DFT results

| Crystal | Space group | Case | experiment | Functional | Remark | Mean atomic volume [Å3/atom] |
|---|---|---|---|---|---|---|
| hexagonal GST | P$\bar{3}$m1, #164 | - | - | r2SCAN+rVV10 | - | 30.0 |
| trigonal RbNaCO$_{3}$ | P3m1, #156 | - | - | PBEsol | - | 15.8 |
| MgSn5O6 | Cm | +0.8% uniaxial strain along [010] | - | r²SCAN | - | 17.5 |
| trigonal Ga$_{2}$PSb | P3m1, #156 | - | - | LDA | - | 23.6 |
| Cd2ZnSe3 | Imm2 | - | - | PET-OMAD-S+D3(BJ) (machine-learned potential) | - | 25.2 |
| rhombohedral Al$_{4}$NPSb$_{2}$ | R3m, #160 | - | - | PBE | - | 22.7 |
| hexagonal LiMgSn | P6$_{3}$/mmc, #194 | - | - | PBEsol | - | 21.5 |
| monoclinic zinc metastannate | Cm, #8 | - | - | SevenNet-l3i5 (machine-learned potential) | - | 13.2 |
| hexagonal WMoTe$_{4}$ | P$\bar{6}$m2, #187 | - | - | rev-vdW-DF2 | - | 25.7 |
| MoSTe | R3m | - | - | LDA | - | 20.3 |
| SnGe2O6 | C2 | C2 order with 33% unlike pairs | - | PBE | - | 15.5 |
| monoclinic Au$_{5}$Cu$_{3}$Sn$_{8}$ | P2/m, #10 | -1% uniaxial strain along [001] | - | PET-MAD-S 1.6 (machine-learned potential) | - | 21.2 |
| trigonal HgCdSTe | P3m1, #156 | - | - | PBEsol | - | 29.4 |
| double perovskite Ba$_{2}$LuNbO$_{6}$ | - | - | - | r²SCAN | - | 14.8 |
| rocksalt cesium fluoride | Fm$\bar{3}$m, #225 | - | volume = 27.11 Å³/atom (diffraction) | r2SCAN+rVV10 | - | 26.4 |
| B2NP | P-6m2 | - | - | LDA | - | 11.5 |
| tetragonal Li$_{2}$MnCoAs$_{2}$ | P$\bar{4}$m2, #115 | - | - | PBE | doubtful | 15.0 |
| orthorhombic W$_{3}$O$_{5}$Se$_{4}$ | Amm2, #38 | - | - | optB88-vdW | - | 22.6 |
| Ni8SiGe3 | P-6m2 | at 12 GPa | - | PET-OMat-S (machine-learned potential) | - | 11.0 |
| hexagonal CuBC | P$\bar{6}$m2, #187 | - | - | PBE | - | 8.6 |
| rhombohedral RuCo$_{2}$NiSi$_{8}$ | R3m, #160 | +1% biaxial strain in the (10-10) plane | - | PBE | - | 13.6 |
| trigonal PbHgS$_{2}$ | P3m1, #156 | - | - | rev-vdW-DF2 | - | 30.5 |
| rhombohedral Al$_{8}$C$_{4}$S$_{3}$O | R3m, #160 | +1.5% biaxial strain in the (0001) plane | - | PBEsol | - | 15.2 |
| TiO2 | Fd-3m | at 3 GPa | TiO2 (P42/mnm) at ambient pressure: volume = 10.39 Å³/atom (diffraction) | GFN1-xTB (tight binding) | - | 20.4 |
| monoclinic SnSiGe$_{2}$ | Cm, #8 | -3% biaxial strain in the (100) plane | - | PET-OMAD-S (machine-learned potential) | - | 23.7 |
| trigonal K$_{2}$AgI$_{3}$ | P$\bar{3}$m1, #164 | - | K2AgI3 (Pnma): volume = 38.52 Å³/atom (diffraction) | LDA | - | 34.0 |
| hexagonal cadmium telluride | - | started as Cmc21 | CdTe (F-43m): volume = 34.01 Å³/atom (diffraction) | Stillinger-Weber (force field) | - | 34.4 |
| tetragonal CoNiSi$_{4}$ | P4/mmm, #123 | - | - | optB88-vdW | - | 13.3 |
| tetragonal YScSi | I4/mmm, #139 | - | - | r²SCAN | - | 22.9 |
| orthorhombic W$_{5}$Mo$_{2}$ | Fmmm, #69 | +2.25% biaxial strain in the (100) plane | - | PBE | - | 16.5 |
| tetragonal Zr$_{2}$GeSiO$_{8}$ | I$\bar{4}$, #82 | - | - | CHGNet 0.3.0 (machine-learned potential) | - | 10.5 |
| InGaTe2 | R3m | - | - | optB88-vdW | - | 34.6 |